r2SCAN meta-GGA gives RbSr3SbO6 (space group R-3c) (remark: without LO-TO splitting) a maximum zone-center phonon frequency (no LO-TO splitting) of 587 1/cm.
r2SCAN+rVV10 predicts that LuScW₂N₆ (space group Cm, no. 8) (remark: without LO-TO splitting) has a maximum zone-center phonon frequency (no LO-TO splitting) of 971 1/cm.
r2SCAN+rVV10 predicts that Pb₂ZnO₂I₂ (space group C2/m, no. 12) (remark: without LO-TO splitting) has a maximum zone-center phonon frequency (no LO-TO splitting) of 543 1/cm.
r2SCAN+rVV10 predicts that LiPt2S3 (space group P63mc) (remark: without LO-TO splitting) has a maximum zone-center phonon frequency (no LO-TO splitting) of 362 1/cm.
r2SCAN meta-GGA predicts that K2PtS2 (space group Immm) (remark: without LO-TO splitting) has a maximum zone-center phonon frequency (no LO-TO splitting) of 351 1/cm.
r2SCAN meta-GGA predicts that RbB₃O₅ (rubidium triborate) (space group I4̄, no. 82) (remark: without LO-TO splitting) has a maximum zone-center phonon frequency (no LO-TO splitting) of 1378 1/cm.
r2SCAN+rVV10 predicts that BiCl₃ (bismuth(III) chloride) (space group Pnma, no. 62) (remark: without LO-TO splitting) has a maximum zone-center phonon frequency (no LO-TO splitting) of 305 1/cm.
r2SCAN+rVV10 predicts that B₂SO₆ (space group I4̄2d, no. 122) (remark: without LO-TO splitting) has a maximum zone-center phonon frequency (no LO-TO splitting) of 1281 1/cm.
r2SCAN meta-GGA predicts that CuScSe2 (space group P3m1) (remark: without LO-TO splitting) has a maximum zone-center phonon frequency (no LO-TO splitting) of 268 1/cm.
r2SCAN meta-GGA gives ZrTi₂S₆ (space group P3̄1m, no. 162) (remark: without LO-TO splitting) a maximum zone-center phonon frequency (no LO-TO splitting) of 357 1/cm.
HSE06 hybrid DFT predicts that RbHg₂TaF₈ (space group P3̄1c, no. 163) (remark: without LO-TO splitting) has a maximum zone-center phonon frequency (no LO-TO splitting) of 689 1/cm.
r2SCAN meta-GGA gives Pb(HCO₂)₂ (lead diformate) (space group Imm2, no. 44) (remark: without LO-TO splitting) a maximum zone-center phonon frequency (no LO-TO splitting) of 2978 1/cm.
r2SCAN+rVV10 gives CdThSe₃ (space group Cmcm, no. 63) (remark: without LO-TO splitting) a maximum zone-center phonon frequency (no LO-TO splitting) of 233 1/cm.
r2SCAN meta-GGA gives K₂NbO₃(OH) (space group Cc, no. 9) (remark: without LO-TO splitting) a maximum zone-center phonon frequency (no LO-TO splitting) of 3571 1/cm.
HSE06 hybrid DFT predicts that ThNF (thorium nitride fluoride) (space group R3̄m, no. 166) (remark: without LO-TO splitting) has a maximum zone-center phonon frequency (no LO-TO splitting) of 577 1/cm.
r2SCAN meta-GGA gives NaLiO (space group P6₃/mmc, no. 194) (remark: without LO-TO splitting) a maximum zone-center phonon frequency (no LO-TO splitting) of 556 1/cm.
r2SCAN+rVV10 predicts that Li2PdBr6 (space group P-31m) (remark: without LO-TO splitting) has a maximum zone-center phonon frequency (no LO-TO splitting) of 289 1/cm.
r2SCAN meta-GGA gives Nd₄Ti₄O₉Se₅ (space group P4/mmm, no. 123) (remark: without LO-TO splitting) a maximum zone-center phonon frequency (no LO-TO splitting) of 932 1/cm.
r2SCAN+rVV10 predicts that LiBe₂F₅ (space group P2₁, no. 4) (remark: without LO-TO splitting) has a maximum zone-center phonon frequency (no LO-TO splitting) of 920 1/cm.
r2SCAN meta-GGA predicts that NbRuAs (space group F4̄3m, no. 216) (remark: without LO-TO splitting) has a maximum zone-center phonon frequency (no LO-TO splitting) of 243 1/cm.
r2SCAN+rVV10 predicts that CaMgGeO₄ (space group Pnma, no. 62) (remark: without LO-TO splitting) has a maximum zone-center phonon frequency (no LO-TO splitting) of 783 1/cm.
r2SCAN+rVV10 gives Hg(CN)₂ (space group I4̄2d, no. 122) (remark: without LO-TO splitting) a maximum zone-center phonon frequency (no LO-TO splitting) of 2259 1/cm. Measurements on it find a highest zone-centre phonon of 2194 cm⁻¹ (infrared spectroscopy).
r2SCAN meta-GGA gives CuC₄N₃ (space group Cc, no. 9) (remark: without LO-TO splitting) a maximum zone-center phonon frequency (no LO-TO splitting) of 2304 1/cm.
r2SCAN meta-GGA predicts that SmTiTaO₆ (space group Pna2₁, no. 33) (remark: without LO-TO splitting) has a maximum zone-center phonon frequency (no LO-TO splitting) of 857 1/cm.
r2SCAN+rVV10 gives Pb₃Po₂Se (space group P3̄m1, no. 164) (remark: without LO-TO splitting) a maximum zone-center phonon frequency (no LO-TO splitting) of 122 1/cm.
r2SCAN+rVV10 gives villiaumite (sodium fluoride) (remark: without LO-TO splitting) a maximum zone-center phonon frequency (no LO-TO splitting) of 273 1/cm. Experimentally, it has a highest zone-centre phonon of 250.5 cm⁻¹.
r2SCAN meta-GGA gives Rb₂NaZn₃P₃ (space group P6̄2m, no. 189) (remark: without LO-TO splitting) a maximum zone-center phonon frequency (no LO-TO splitting) of 377 1/cm.
r2SCAN+rVV10 predicts that SnICl (space group Pnma) (remark: without LO-TO splitting) has a maximum zone-center phonon frequency (no LO-TO splitting) of 223 1/cm.
r2SCAN+rVV10 predicts that LiCaAs (space group Pnma, no. 62) (remark: without LO-TO splitting) has a maximum zone-center phonon frequency (no LO-TO splitting) of 396 1/cm.
r2SCAN+rVV10 gives HgCdGeTe₄ (space group I4̄, no. 82) (remark: without LO-TO splitting) a maximum zone-center phonon frequency (no LO-TO splitting) of 233 1/cm.
r2SCAN meta-GGA predicts that SrMgZn₄P₄ (space group P2₁/m, no. 11) (remark: without LO-TO splitting) has a maximum zone-center phonon frequency (no LO-TO splitting) of 342 1/cm.
r2SCAN+rVV10 predicts that PbYCuS₃ (space group Cmcm, no. 63) (remark: without LO-TO splitting) has a maximum zone-center phonon frequency (no LO-TO splitting) of 305 1/cm.